Ti3Nb3Sn2 (C2221) was studied in PBE, where its net magnetic moment μ equals 0.00 μB/atom. orthorhombic Na2CsH3 (Immm, No. 71) was studied in r2SCAN, where its net magnetic moment μ equals 0.00 μB/atom. monoclinic IO3 (C2/m, No. 12) was studied in r2SCAN+rVV10, where its net magnetic moment μ equals 0.00 μB/atom. monoclinic FeCl2·2H2O (Cm, No. 8) was studied in r2SCAN+U+rVV10, where its net magnetic moment μ equals 0.00 μB/atom. As measured, FeH4(ClO)2 (C2/m) has a saturation moment per atom of 0.4722 μB (in a saturating field, 4 K, static-field magnetization).